DFT results

According to DFT (PBE), a B3 aluminum arsenide(110) slab (14.2 Å film) has a surface energy of 0.72 J/m².
At the HSE06@PBE level, anatase-type zirconium dioxide shows a calculated smallest direct gap of 6.212 eV. As measured, ZrO2 (monoclinic, P21/c) has a smallest direct gap of 5.3 eV (electron energy loss spectroscopy).
According to DFT (PBEsol), AlIn2N3 (space group Cmc2_1) has a volume of 13.6 Å³ per atom.
At the DFT (PBEsol) level, the (010) surface of HfIn (space group Pnma) (4.1 Å film) shows a mean distance to the nearest neighbour of 2.862 Å, a distance between the film's outermost nuclei of 2.939 Å and a shortest distance between two atoms of 2.862 Å.
According to DFT (PBEsol), neutral Va_Ti (site 1 of 2) in ordered Hf0.25Zr0.25Ti0.5O2 (space group Pm) (24-atom cell) has a net spin moment of the cell of 2 μB.
According to GFN1-xTB (tight binding), AlGa5P2As4 (space group P1) has a volume of 23.1 Å³ per atom.
At the r2SCAN meta-GGA level, neutral Va_Si (next to 1 Ge and 3 Sn) in GeSi8Sn3 (space group P31m) (36-atom cell, from the pure elements) shows a formation energy of 1.23 eV.
At the DFT (PBEsol) level, AlInN4ScY (space group Pmm2) shows a highest zone-centre vibration of the computed cell of 619.3 cm⁻¹.
According to WC, a FeSi-type GeRu(001) slab (12.0 Å film) has a work function of 4.65 eV.
At the DFT (PBEsol) level, neutral Va_O (2-fold site) in BaO6PbZr2 (space group Pmm2) (30-atom cell, from the pure elements) shows a formation energy of 5.11 eV.
According to PBE0@PBE, HfSSe (space group P3m1) (under +1.5% of biaxial strain in the (0001) plane) has a calculated widest gap near the Fermi level of 2.237 eV and a calculated gap between filled and empty levels of 2.237 eV.
At the DFT (PBEsol) level, Mn2S3Zn (space group Immm) (remark: not the ground state) shows a magnetic moment of 1.42 μB per atom.